SmCr2Si2 in I4/mmm was studied in HSE06 hybrid DFT (remark: doubtful: the run may have ended in a false, metastable or unconverged electronic or spin state), where its density of states within about 0.2 eV of the Fermi level equals 0.439 states/eV per atom and its spin polarisation near the Fermi level equals 41.63 %.
Within LDA+U, ordered Mg0.5Zn0.5CuO2 in Pmm2, no. 25 is found to have a density of states within about 0.2 eV of the Fermi level of 0.201 states/eV per atom, a spin polarisation near the Fermi level of -27.48 % and a largest spin moment on one atom of 0.582 μB.
Within mBEEF, Al2Ti in P6_422, no. 181 is found to have a density of states within about 0.2 eV of the Fermi level of 1.202 states/eV per atom.
Within BEEF-vdW, La2Mg in I4/mmm, no. 139 (at p = 4.5 GPa) is found to have a density of states within about 0.2 eV of the Fermi level of 1.155 states/eV per atom and a mean Fermi velocity of 3.465 10⁵ m/s.
RuTiSi in P-62m, no. 189 was studied in HSE06 hybrid DFT, where its density of states within about 0.2 eV of the Fermi level equals 0.377 states/eV per atom.
Within mBEEF, PtRu2W in Amm2, no. 38 (-3% biaxial strain parallel to (001)) is found to have a density of states within about 0.2 eV of the Fermi level of 0.614 states/eV per atom, an energy relative to the unstrained cell of 46.31 meV/atom and a mean in-plane stress, positive in tension of -18.21 GPa.
Within OFR2, Ni2Co3IrRu2 in Pmmm, no. 47 is found to have a density of states within about 0.2 eV of the Fermi level of 1.080 states/eV per atom, a spin polarisation near the Fermi level of -7.56 % and a largest spin moment on one atom of 1.692 μB.
Within HSE06 hybrid DFT, fluorite-type PtAl2 in Fm-3m (+2% uniaxial strain along [111], other dimensions held) is found to have a density of states within about 0.2 eV of the Fermi level of 0.323 states/eV per atom, a mean Fermi velocity of 12.18 10⁵ m/s, an energy relative to the unstrained cell of 4.735 meV/atom and a uniaxial stress, positive in tension of 4.075 GPa.
Within DFT (PBEsol), ordered Ba0.5Sr0.5Ta0.5Nb0.5O3 in F-43m, no. 216 is found to have a density of states within about 0.2 eV of the Fermi level of 0.253 states/eV per atom, a shear modulus (Hill average) of 90.63 GPa, a Young's modulus (Hill average) of 234.8 GPa, an elastic constant C11 of 375.3 GPa, an elastic constant C12 of 99.63 GPa and an elastic constant C44 of 68.03 GPa.
Zr2HgGa in P4/mmm (on the lattice of Zr2HgAl) was studied in DFT (PBEsol), where its density of states within about 0.2 eV of the Fermi level equals 0.707 states/eV per atom and its mean Fermi velocity equals 4.134 10⁵ m/s.
Within r2SCAN meta-GGA, In2AgCo2Pd3 in R3m, no. 160 (remark: doubtful) is found to have a density of states within about 0.2 eV of the Fermi level of 0.499 states/eV per atom and a spin polarisation near the Fermi level of -32.25 %.
Within OFR2, AgAuY in I4mm, no. 107 is found to have a density of states within about 0.2 eV of the Fermi level of 0.367 states/eV per atom and a mean Fermi velocity of 6.230 10⁵ m/s.
Within vdW-DF3-opt2, L12 TiPt3 in Pm-3m (-3% uniaxial strain along [110]) (remark: doubtful) is found to have a density of states within about 0.2 eV of the Fermi level of 0.480 states/eV per atom.
Within DFT-LDA, Bi2NiCoZr2 in P-4m2, no. 115 is found to have a density of states within about 0.2 eV of the Fermi level of 0.513 states/eV per atom.
NiPtRhMn in Pmmm, no. 47 was studied in OFR2, where its density of states within about 0.2 eV of the Fermi level equals 1.000 states/eV per atom, its mean Fermi velocity equals 3.024 10⁵ m/s, its spin polarisation near the Fermi level equals 40.67 % and its largest spin moment on one atom equals 3.273 μB.
Nb5MoSi2 in P-4m2 was studied in DFT (PBEsol), where its density of states within about 0.2 eV of the Fermi level equals 0.976 states/eV per atom.
NaCl-type InAs was studied in DFT (PBEsol), where its density of states within about 0.2 eV of the Fermi level equals 0.560 states/eV per atom, its mean Fermi velocity equals 8.594 10⁵ m/s, its shear modulus (Hill average) equals 29.26 GPa, its Young's modulus (Hill average) equals 77.46 GPa, its elastic constant C12 equals 32.76 GPa and its elastic constant C44 equals 17.13 GPa. As measured, InAs (F-43m) has a shear modulus of 29.5 GPa (isotropic average of measured elastic constants) and a Young's modulus of 76 GPa (polycrystal).
NiLaAs2 in P4/nmm, no. 129 (+1% biaxial strain parallel to (001)) was studied in HISS+SOC, where its density of states within about 0.2 eV of the Fermi level equals 0.348 states/eV per atom, its energy relative to the unstrained cell equals 2.208 meV/atom and its mean in-plane stress, positive in tension equals 1.640 GPa.
Al3Cu2Sc in P6/mmm, no. 191 (lattice parameters set to YCu2Al3 values) was studied in r²SCAN+SOC, where its density of states within about 0.2 eV of the Fermi level equals 0.278 states/eV per atom.
Within HSE06 hybrid DFT, WOCl2 in C2/m is found to have a density of states within about 0.2 eV of the Fermi level of 0.172 states/eV per atom.
ordered Mg0.5Zn0.5TiPt2 in R-3m, no. 166 was studied in r2SCAN meta-GGA, where its density of states within about 0.2 eV of the Fermi level equals 0.637 states/eV per atom.
Ga3InN3Sb in Cm, no. 8 was studied in DFT (PBEsol), where its density of states within about 0.2 eV of the Fermi level equals 0.469 states/eV per atom.
Mn4Ni5 in I4/m was studied in DFT (PBEsol), where its density of states within about 0.2 eV of the Fermi level equals 1.688 states/eV per atom, its spin polarisation near the Fermi level equals 3.06 % and its largest spin moment on one atom equals 0.296 μB.
Within revTPSS, Sr2IrPtGa4 in Amm2 is found to have a density of states within about 0.2 eV of the Fermi level of 0.448 states/eV per atom.